Computed values

Formula, Symmetry, Case, Theory, Remark, Result, measured
PtPd3Si4, R3, -, DFT (r2SCAN), -, cell volume per atom 14.5 Å³/atom, -
BiSbTe3, -, "2D slab, biaxially strained in plane by +0.5%", DFT (PBEsol), -, strain energy 0.356 meV/atom; mean in-plane stress (σ_xx + σ_yy)/2 (negative in compression) 0.366 N/m, -
B1-MoN, -, -, PBE+SOC, -, cell volume per atom 10.2 Å³/atom, MoN (P63mc): volume = 10.01 Å³/atom (diffraction)
Co3Pd, No. 44, in the ferromagnetic phase, DFT (r2SCAN), -, DOS within ~0.4 eV of E_F 0.804 states/eV per atom; spin polarization near the Fermi level -69.42 %; maximum site-projected spin moment 2.049 μ_B, -
TaWGe2Si2, No. 12, ε_biax = +1% in the (010) plane, PET-MAD-S 1.6 (machine-learned potential), -, cell volume per atom 14.9 Å³/atom, -
Mn6O7F5, No. 8, -, PBE+U, -, total magnetic moment per atom 1.28 μB/atom, -
TiSi3C4, No. 156, -, DFT (LDA), -, θ_D from the mean sound velocity 813.0 K, -
SnP, No. 194, starting prototype: wurtzite, DFT (LDA), -, average band velocity magnitude at E_F 6.547 10⁵ m/s, -
Ru, -, -, DFT (PBE), -, cell volume per atom 13.8 Å³/atom, volume = 13.57 Å³/atom (diffraction)
NbRu2IrO8, Imm2, at 10 GPa, DFT (r2SCAN), doubtful, smallest first-neighbour distance of iridium 1.955 Å, -
Ge2Si, Pmn21, -4.5% uniaxial strain along [001], MACE-MPA-0 (machine-learned potential), -, cell volume per atom 21.9 Å³/atom, -
TeMoN2Br2, No. 187, -, DFT (PBE), -, cell volume per atom 18.7 Å³/atom, -
Ga4PAsSb2, No. 8, ε_biax = -2% in the (001) plane, DFT (PBE), -, strain energy 7.550 meV/atom; mean in-plane stress σ_∥ (positive = tensile) -2.278 GPa, -
PtNiGe2, No. 26, ε_biax = +2.4% in the (001) plane, DFT (PBE), -, first-shell Ge bond distance (max.) 2.997 Å; strain along the (001) plane normal -2.457 %, -
NaYZr2O6, Amm2, at 1.5 GPa, r2SCAN+D3(BJ), -, hole effective mass m_h* harmonically averaged over directions 1.673 m_0, -
Ga3AlO6, No. 146, -, DFT (PBEsol), -, calculated electronic band gap 3.30 eV, "Al0.5Ga1.5O3 (alloy, monoclinic beta, C2/m): band gap = 5.15 eV (film, XPS energy loss onset)"
CoSn, No. 194, -, optB88-vdW, -, total magnetic moment per atom 0.37 μB/atom, -
BAlN2, No. 5, -, DFT (PBE), doubtful: it includes the strain energy of another functional's geometry, heat of formation -1.06 eV per atom, -
In2YAlN4, No. 6, -, GW (G₀W₀@PBEsol), -, calculated min. direct gap 1.725 eV, -
Ge2ZrSnO6, P4/mmm, at 8 GPa, DFT (LDA), -, cell volume per atom 12.5 Å³/atom, -
CaCu5, P6/mmm, -, DFT (PBE), -, cell volume per atom 15.5 Å³/atom, -
GeIn2S2Te2, No. 44, in the unit cell of GeSb2S2Te2, DFT (PBEsol), -, DOS within ~0.2 eV of E_F 0.325 states/eV per atom, -
AgCu5Sn2, No. 25, ε_biax = -1.6% in the (001) plane, DFT (r2SCAN), -, DOS within ~0.2 eV of E_F 0.258 states/eV per atom; mean in-plane stress σ_∥ (positive = tensile) -1.945 GPa, -
MoNi2, I4/mmm, -, DFT (LDA), doubtful: it includes the strain energy of another functional's geometry, heat of formation -0.01 eV per atom, -
Ti3LaB, No. 221, -, DFT (LDA), without LO-TO splitting, highest-frequency Γ mode without LO–TO splitting 551 1/cm, -
Ir2Ni6TaSi3, No. 6, -, DFT (LDA), doubtful: it includes the strain energy of another functional's geometry, heat of formation -0.51 eV per atom, -
MnRhAuSn, No. 216, at a pressure of 15 GPa, DFT (r2SCAN), -, total magnetic moment per atom 1.06 μB/atom, -
spinel CdAl2O4, Fd-3m, +0.8% uniaxial strain along [001], GLLB-SC, doubtful, hole effective mass m_h* harmonically averaged over directions 0.898 m_0, -
Zr2Zn, No. 139, -, DFT (PBEsol), -, cell volume per atom 19.5 Å³/atom, -
SiIn, No. 119, -, DFT (LDA), -, cell volume per atom 20.2 Å³/atom, -
cubic diamond (C), -, -, rev-vdW-DF2, -, energy difference ΔE with respect to the P63/mmc phase 41.44 meV/atom, -
CuPt-ordered InGaSb2, No. 160, -, DFT (PBEsol), -, energy difference ΔE with respect to the P3m1 phase -10.54 meV/atom, -